Calculated properties

Task: estimate the SevenNet-l3i5+D3(BJ) (machine-learned potential) result for HfF₂I₂ (Cmmm) (+0.8% uniaxial strain along [100]).
Answer: energy relative to the unstrained structure 0.944 meV atom⁻¹ and uniaxial tensile stress (negative in compression) 1.210 GPa

Q: What does rev-vdW-DF2 give for moschelite (HgI) (+1.5% uniaxial strain along [100])?
A: The reciprocal of the direction-averaged inverse hole effective mass is 0.540 m_e, the energy relative to the unstrained structure is 0.052 meV atom⁻¹ and the uniaxial tensile stress (negative in compression) is -0.009 GPa.

Q: What does PBEsol give for Na2SnPbI6 (P4/mmm) (at 3 GPa)?
A: The frequency of the lowest Γ-point optical mode (negative values denote imaginary frequencies) is -83.33 cm-1.

Q: What does Stillinger-Weber (force field) give for CdHgZnSe₃ (P3m1) (remark: without LO-TO splitting)?
A: The top zone-centre optical mode is 313 cm-1.

Task: estimate the PBE result for NbVN₂ (P3m1) (+0.5% biaxial strain in the (0001) plane).
Answer: strain perpendicular to the (0001) plane -0.210 %

Task: estimate the GFN1-xTB (tight binding) result for Ti₃SiO₈ (C2/m) (+2% biaxial strain in the (001) plane).
Answer: average volume per atom 9 Å^3/atom

Task: estimate the PET-MAD-S 1.6 (machine-learned potential) result for In3PSb2 (I-4m2) (+1.5% biaxial strain in the (001) plane, other dimensions held).
Answer: energy relative to the unstrained structure 4.664 meV atom⁻¹ and average in-plane normal stress (+ tensile, − compressive) 1.527 GPa

Q: What does r2SCAN give for TiSnSe₄ (Imma)?
A: The ΔEf is -0.8 eV atom⁻¹.

Q: What does PBEsol give for Mn₆ZnGeC₂ (P4/mmm) (+4.5% shear strain between [100] and [001])?
A: The mean nearest-neighbour (NN) spacing is 2.028 Å, the minimum first-shell coordination distance d_min of Zn is 2.656 Å and the d_max from Zn to its first coordination shell is 2.820 Å.

Task: estimate the PET-OMat-S (machine-learned potential) result for ZrTiSi₂ (Pmn2₁) (at 7.5 GPa).
Answer: average volume per atom 16 Å^3/atom

Q: What does r²SCAN+rVV10 give for NaTlO₂ (R3̄m)?
A: The theoretical E_gap is 1.0 eV.

Task: estimate the WC result for GaAl₃O₆ (R3) (-3% uniaxial strain along [0001], other dimensions held).
Answer: theoretical E_gap 4.6 eV
Experimentally, GaAl3O6 (alloy, R-3c) has a band gap of 7.88 eV (film, XPS energy-loss onset).

Task: estimate the revTPSS result for In2Au3Sb5 (R3m).
Answer: near-Fermi-level density of states (DOS, window half-width ≈ 0.2 eV) 0.578 states/eV per atom

Task: estimate the PBE result for SrSnO3 (P4/mbm).
Answer: ΔEf -2.2 eV atom⁻¹

Task: estimate the PBE result for TaMo (Pm3̄m) (+1% biaxial strain in the (111) plane).
Answer: average volume per atom 17 Å^3/atom

Q: What does r²SCAN+rVV10 give for PbGe (F-43m) (remark: without LO-TO splitting)?
A: The top zone-centre optical mode is 187 cm-1.

Q: What does PET-MAD-S 1.6 (machine-learned potential) give for NbVO5 (Cm) (-2.4% biaxial strain in the (001) plane)?
A: The average volume per atom is 13 Å^3/atom.

Q: What does PBEsol give for tetragonal rutile VO₂ (spins ferromagnetic)?
A: The lattice parameter along the a axis is 4.540 Å, the lattice parameter c is 2.806 Å, the density is 4.763 g cm⁻³ and the mean nearest-neighbour (NN) spacing is 1.907 Å.
Measurements on VO2 (C4 (rutile type), P42/mnm) find a density of 4.65 g/cm³. Measurements on VO2 (rutile, P42/mnm) find a = 4.555, c = 2.851 Å (metallic phase, above transition temperature).

Task: estimate the PBE+rVV10L result for Ag (Cmcm).
Answer: near-Fermi-level density of states (DOS, window half-width ≈ 0.2 eV) 0.239 states/eV per atom and average Fermi velocity 13.10 10⁵ m/s

Q: What does LDA give for a two-dimensional (2D) nanosheet of TaS₂?
A: The frequency of the lowest Γ-point optical mode (negative values denote imaginary frequencies) is 229.9 cm-1.

Q: What does LDA give for Ta₂CuAl (Pmmm) (remark: doubtful: it includes the strain energy of another functional's geometry)?
A: The ΔEf is -0.1 eV atom⁻¹.

Task: estimate the PBEsol result for Ga₂PSb (R3̄m).
Answer: frequency of the lowest Γ-point optical mode (negative values denote imaginary frequencies) 73.09 cm-1

Q: What does Tersoff (force field) give for Ge₅Si₃ (P3m1) (+1% biaxial strain in the (0001) plane)?
A: The energy relative to the unstrained structure is 2.548 meV atom⁻¹ and the average in-plane normal stress (+ tensile, − compressive) is 1.883 GPa.

Task: estimate the HSE03 result for Sb₁₀Te₃ (R3̄m).
Answer: theoretical E_gap 0.0 eV

Task: estimate the LDA result for MnSi (F4̄3m).
Answer: average volume per atom 18 Å^3/atom
As measured, MnSi (P213) has a volume of 11.82 Å³/atom (diffraction).

Task: estimate the PBEsol result for Cs₂PbO₃ (Cmc2₁) (at 2 GPa).
Answer: lattice parameter along the a axis 11.12 Å, b-axis lattice constant 7.622 Å, lattice parameter c 6.009 Å, density 6.798 g cm⁻³, mean nearest-neighbour (NN) spacing 2.359 Å and minimum first-shell coordination distance d_min of Cs 2.862 Å
In the lab, Cs2PbO3 (Cmc21) shows a = 11.32, b = 7.84, c = 6.05 Å (on the paper's own axes).

Q: What does MACE-MPA-0 (machine-learned potential) give for LaSi₂TaO₈ (I4̄)?
A: The frequency of the lowest Γ-point optical mode (negative values denote imaginary frequencies) is 108.7 cm-1.

Task: estimate the PBE result for WSiO₄ (I4̄m2).
Answer: K0 68 GPa

Task: estimate the PET-OMat-S (machine-learned potential) result for PdAu₇ (Fm3̄m).
Answer: GH 14.46 GPa, E_VRH 41.95 GPa, elastic tensor component C11 150.7 GPa, elastic tensor component C12 135.0 GPa, elastic tensor component C44 21.73 GPa and Poisson's ratio (Voigt–Reuss–Hill average) 0.450

Q: What does PBE give for AgPd₃Zn₄ (R3̄m) (at 6 GPa)?
A: The near-Fermi-level density of states (DOS, window half-width ≈ 0.2 eV) is 0.359 states/eV per atom.

Task: estimate the PBEsol result for LaIrGe (I4₁md) (+0.8% uniaxial strain along [001]).
Answer: average volume per atom 22 Å^3/atom

Q: What does CHGNet 0.3.0 (machine-learned potential) give for Ca₂Mn₂N (P4/mmm) (+1% biaxial strain in the (001) plane)?
A: The average volume per atom is 20 Å^3/atom.